{"formula": "BeCu2GeSe4", "sg": "I-4", "xc": "PET-OMat-S (machine-learned potential)", "average volume per atom [Å³/atom]": 20.8}
{"formula": "ZrSiC2", "sg": "P3m1", "case": "at 5 GPa", "xc": "HSE06 hybrid DFT", "theoretical minimum direct energy gap [eV]": 1.403}
{"formula": "Cd2Pb3S3Se2", "sg": "No. 44", "case": "at the lattice parameters of Cd2Hg3S3Se2", "xc": "DFT (PBEsol)", "remark": "without LO-TO splitting", "top zone-centre optical mode [1/cm]": 346}
{"formula": "MgZr2Rh intermetallic", "sg": "No. 99", "case": "+1.5% [110] uniaxial strain", "xc": "MS-B86bl", "average volume per atom [Å³/atom]": 19.9}
{"formula": "IrPd intermetallic", "sg": "No. 123", "xc": "optB86b-vdW", "DOS near EF (about ±0.2 eV) [states/eV per atom]": 1.256, "average band velocity magnitude at EF [10⁵ m/s]": 4.001, "orientationally averaged unscreened plasma frequency [eV]": 7.602, "in-plane Drude plasma frequency [eV]": 7.686, "Drude plasma energy ħω_p along the c axis [eV]": 7.432, "orientationally averaged ρλ figure of merit [10⁻¹⁶ Ω m²]": 4.902}
{"formula": "Rb3BAs2", "sg": "No. 15", "case": "under 3 GPa pressure", "experimental value": "Rb3BAs2 (C2/c) at ambient pressure: volume 34.62 Å³/atom (diffraction)", "xc": "DFT-LDA", "average volume per atom [Å³/atom]": 28.3}
{"formula": "L12 NiAu3", "sg": "No. 221", "xc": "EAM (force field)", "energy relative to the P4/mmm phase [meV per atom]": -1.95}
{"formula": "rubidium strontium rhodium fluoride (RbSrRhF6)", "sg": "No. 149", "xc": "HISS", "incompressibility [GPa]": 53}
{"formula": "W4Nb3Mo intermetallic", "sg": "No. 8", "xc": "r2SCAN meta-GGA", "average volume per atom [Å³/atom]": 16.5}
{"formula": "rubidium potassium oxide (RbKO)", "sg": "No. 216", "xc": "DFT-LDA", "polycrystalline Poisson's ratio ν (Hill average)": 0.345, "isotropic aggregate VP [km s⁻¹]": 3.813, "transverse acoustic velocity vT in polycrystalline form [km s⁻¹]": 1.854, "elastic Debye temperature θD [K]": 223.4}
{"formula": "ZrIr2Pd intermetallic", "sg": "No. 123", "xc": "PET-OMat-S (machine-learned potential)", "E_f [eV atom⁻¹]": -0.70}
{"formula": "Ge3Pb3C2", "sg": "No. 8", "xc": "PET-OMat-S (machine-learned potential)", "lowest zone-centre optic mode frequency (negative when imaginary) [1/cm]": 44.14}